Calculated properties

With DFT-HSE06, we obtain for AlIn2N2P (P3m1) (remark: doubtful: it includes the strain energy of another functional's geometry) a formation enthalpy of -0.21 eV/atom. With PET-MAD-S 1.6 (machine-learned potential), we obtain for chalcopyrite TlAgTe2 a formation enthalpy of -0.18 eV/atom. Experimentally, TlAgTe2 (I-4m2) has a formation enthalpy of -62.1 kJ/mol (298 K, EMF). With DFT-r2SCAN, we obtain for monoclinic HgInAu4Ag2Mg4 (P2/m) a formation enthalpy of -0.38 eV/atom. Calculations on monoclinic V2FeTeO5 (Cm) with r²SCAN+rVV10 (remark: doubtful: it includes the strain energy of another functional's geometry) yield a formation enthalpy of -1.79 eV/atom. With MACE-MPA-0 (machine-learned potential), we obtain for La2Bi4O9 (C2) a formation enthalpy of -2.13 eV/atom. Calculations on hexagonal Ti6Ge2Si (P-62m) with r²SCAN-L yield a formation enthalpy of -0.64 eV/atom. Calculations on HfTi2N (Cmc21) with OFR2 (remark: doubtful: it includes the strain energy of another functional's geometry) yield a formation enthalpy of -1.06 eV/atom. Calculations on rhombohedral Cu3Se2 (R32) with SCAN+rVV10 yield a formation enthalpy of -0.13 eV/atom. When Cu3Se2 (P-421m) is measured, the formation enthalpy is -96.8 kJ/mol (298.15 K, mean of direct synthesis calorimetry and electrochemical cell results).